formula	symmetry	system	method	remark	result	experiment
tetragonal ordered ScAl0.5Ga0.5Sb2	#123	-	GGA-PBEsol	doubtful: it includes the strain energy of another functional's geometry	formation energy from the elements -0.4 eV atom⁻¹	-
hexagonal WSSe	#187	+4.5% biaxial strain in the (0001) plane, other dimensions held	PBE+D3(BJ)	-	theoretical band gap 0.2 eV	WSSe (P3m1): optical gap 1.84 eV (film, 1 layer, photoluminescence band centre)
trigonal AlGa2N3	#156	+1% biaxial strain in the (0001) plane	GGA-PBEsol	-	lattice parameter a 3.183 angstrom; c 7.687 angstrom; volumetric mass density 5.131 g cm⁻³; mean nearest-neighbour distance 1.926 angstrom; d_min(N–first shell) 1.891 angstrom; distance from nitrogen to the furthest atom in its first coordination sphere 1.961 angstrom	-
NaInF4	R-3m	-	GGA-PBE	-	formation energy from the elements -2.6 eV atom⁻¹	-
trigonal Sb2O3	#164	at 3 GPa	LDA	-	theoretical minimum vertical band gap 0.678 eV	Sb2O3 (orthorhombic, Pccn) at ambient pressure: optical gap 3.3 eV
LiNbO3-type TaLiO3	-	-1.2% biaxial strain in the (11-20) plane	GGA-PBEsol	doubtful	directionally averaged hole effective mass (harmonic mean) 2.411 m₀	-
Ag5PS4Cl2	Amm2	+0.8% biaxial strain in the (010) plane	LDA	-	CBM effective mass 0.23 m₀	-
orthorhombic ordered Ge0.25Si0.75O2	#65	+0.8% biaxial strain in the (001) plane	GGA-PBEsol	-	distance from silicon to the furthest atom in its first coordination sphere 1.868 angstrom; perpendicular strain ε_⊥ along the (001) normal -0.426 %	-